Calculated properties

Tl$_{2}$PBr (space group P4/mmm), on the lattice of Sc2PBr
functional: r²SCAN+rVV10
DOS within ~0.2 eV of E$_{F}$: 0.289 states/eV per atom
average electron speed at the Fermi level: 8.554 10⁵ m/s

Si$_{3}$C (space group R3m), -4.5% uniaxial strain along [1-100], other dimensions held
functional: PBE
DOS within ~0.2 eV of E$_{F}$: 0.209 states/eV per atom
average electron speed at the Fermi level: 7.620 10⁵ m/s
ΔE vs. the undeformed cell: 13.03 meV atom⁻¹
uniaxial stress (tension positive): -6.410 GPa

Ti$_{5}$Al$_{2}$C$_{3}$ (space group R-3m), +3% biaxial strain in the (0001) plane, other dimensions held
functional: revTPSS
DOS within ~0.2 eV of E$_{F}$: 0.318 states/eV per atom

AlB2-type TiB2 (space group P6/mmm)
functional: AM05
DOS within ~0.2 eV of E$_{F}$: 0.128 states/eV per atom

TaSn (space group P6$_{3}$/mmc)
functional: SCAN
DOS within ~0.2 eV of E$_{F}$: 1.109 states/eV per atom
average electron speed at the Fermi level: 3.089 10⁵ m/s

Pd$_{2}$Ni$_{2}$SiGe$_{3}$ (space group Pm), +3% biaxial strain in the (001) plane
functional: PBE
DOS within ~0.2 eV of E$_{F}$: 0.298 states/eV per atom

bcc Pd
functional: PBE
DOS within ~0.2 eV of E$_{F}$: 1.341 states/eV per atom
average electron speed at the Fermi level: 4.576 10⁵ m/s
energy with respect to the hexagonal close-packed structure: 7.93 meV atom⁻¹

Al$_{2}$Cu (space group P-3m1), -2% biaxial strain in the (0001) plane
functional: PBEsol
DOS within ~0.2 eV of E$_{F}$: 0.218 states/eV per atom
average electron speed at the Fermi level: 10.89 10⁵ m/s
ΔE vs. the undeformed cell: 8.077 meV atom⁻¹
average in-plane normal stress (+ tensile, − compressive): -4.538 GPa

HfCrN2 (space group P-6m2), on the lattice of HfWN2
functional: r²SCAN+rVV10
remark: doubtful
DOS within ~0.2 eV of E$_{F}$: 0.372 states/eV per atom
average electron speed at the Fermi level: 1.537 10⁵ m/s

IrPtO$_{4}$ (space group Cmmm), -2% uniaxial strain along [100]
functional: PBE
DOS within ~0.2 eV of E$_{F}$: 0.680 states/eV per atom
ΔE vs. the undeformed cell: 5.691 meV atom⁻¹
uniaxial stress (tension positive): -8.104 GPa

orthorhombic NiGe (space group Pnma), -1% uniaxial strain along [001]
functional: LDA
DOS within ~0.2 eV of E$_{F}$: 0.281 states/eV per atom
ΔE vs. the undeformed cell: 0.505 meV atom⁻¹
uniaxial stress (tension positive): -1.218 GPa

BaFeCoAs$_{2}$ (space group I-4m2), -1.2% biaxial strain in the (100) plane
functional: PBE
DOS within ~0.2 eV of E$_{F}$: 0.565 states/eV per atom
ΔE vs. the undeformed cell: 2.915 meV atom⁻¹
average in-plane normal stress (+ tensile, − compressive): -1.899 GPa

In$_{2}$Ag$_{3}$Sn$_{2}$ (space group C2/m)
functional: PBE
DOS within ~0.2 eV of E$_{F}$: 0.346 states/eV per atom

Hf$_{2}$GeSiTe$_{2}$ (space group P-4m2), +1% biaxial strain in the (001) plane
functional: PBE
remark: doubtful
DOS within ~0.2 eV of E$_{F}$: 0.112 states/eV per atom

CuInSe$_{2}$ (space group R3m), -2.25% biaxial strain in the (10-10) plane
functional: r²SCAN+D3(BJ)
DOS within ~0.2 eV of E$_{F}$: 0.096 states/eV per atom

PtCu$_{3}$Sn$_{4}$ (space group P2/m)
functional: PBE
DOS within ~0.2 eV of E$_{F}$: 0.358 states/eV per atom
Hill shear modulus: 33.89 GPa
VRH Young's modulus: 89.94 GPa

Ru$_{7}$Ir$_{3}$ (space group P3m1)
functional: r2SCAN
DOS within ~0.2 eV of E$_{F}$: 0.769 states/eV per atom

WNi (space group P4/mmm), -3.6% biaxial strain in the (001) plane, other dimensions held
functional: r2SCAN
DOS within ~0.2 eV of E$_{F}$: 0.929 states/eV per atom
average electron speed at the Fermi level: 4.232 10⁵ m/s

RuNiGe2 (space group P21/m)
functional: LDA
DOS within ~0.2 eV of E$_{F}$: 0.411 states/eV per atom

In$_{4}$GaBi$_{5}$ (space group R3m), +1.5% biaxial strain in the (0001) plane
functional: PBE+D4
remark: doubtful
DOS within ~0.2 eV of E$_{F}$: 0.141 states/eV per atom

L12 Fe3Pt (space group Pm-3m), +1% uniaxial strain along [001]
functional: PBE
DOS within ~0.2 eV of E$_{F}$: 1.124 states/eV per atom
DOS spin polarization near E$_{F}$: -39.78 %
maximum spin magnetic moment on a single atom: 2.609 Bohr magnetons
experiment: unstrained Fe3Pt (Pm-3m): ordered moment = 2.7 μB (for Fe)

SnSi$_{4}$C (space group P3m1), -0.8% biaxial strain in the (0001) plane
functional: r2SCAN
DOS within ~0.2 eV of E$_{F}$: 0.186 states/eV per atom
ΔE vs. the undeformed cell: 1.273 meV atom⁻¹
average in-plane normal stress (+ tensile, − compressive): -1.249 GPa

WAl$_{3}$ (space group I4/mmm)
functional: PBE
DOS within ~0.2 eV of E$_{F}$: 0.653 states/eV per atom
average electron speed at the Fermi level: 3.990 10⁵ m/s

MgCd$_{2}$CuO$_{4}$ (space group R3m)
functional: PBEsol
DOS within ~0.2 eV of E$_{F}$: 0.439 states/eV per atom
DOS spin polarization near E$_{F}$: -45.84 %
maximum spin magnetic moment on a single atom: 0.302 Bohr magnetons

ZrMoSi (space group P-62m), on the lattice of ZrRuSi
functional: PBEsol
DOS within ~0.2 eV of E$_{F}$: 0.974 states/eV per atom

SnSi$_{2}$Ge$_{3}$ (space group P3m1), -1.5% uniaxial strain along [1-100]
functional: PBEsol
DOS within ~0.2 eV of E$_{F}$: 0.028 states/eV per atom
ΔE vs. the undeformed cell: 1.916 meV atom⁻¹
uniaxial stress (tension positive): -1.680 GPa

GeGaSbS4 (space group I-4m2)
functional: LDA
DOS within ~0.2 eV of E$_{F}$: 0.129 states/eV per atom

MnFePd$_{6}$ (space group P4/mmm), +1.5% biaxial strain in the (001) plane
functional: PBEsol
DOS within ~0.2 eV of E$_{F}$: 0.719 states/eV per atom
DOS spin polarization near E$_{F}$: -14.99 %
maximum spin magnetic moment on a single atom: 3.816 Bohr magnetons
ΔE vs. the undeformed cell: 3.887 meV atom⁻¹
average in-plane normal stress (+ tensile, − compressive): 2.863 GPa

CuGeO2 (space group P4/nmm), at 5 GPa
functional: PBE
DOS within ~0.2 eV of E$_{F}$: 0.345 states/eV per atom

WZrSeTe$_{3}$ (space group P3m1), -2.25% uniaxial strain along [1-100]
functional: rev-vdW-DF2
DOS within ~0.2 eV of E$_{F}$: 0.382 states/eV per atom

MoSi6VZr (space group P2, monoclinic)
functional: PBE
DOS within ~0.2 eV of E$_{F}$: 0.369 states/eV per atom

TaWSe$_{4}$, ultrathin sheet
functional: PBEsol
DOS within ~0.2 eV of E$_{F}$: 0.547 states/eV per atom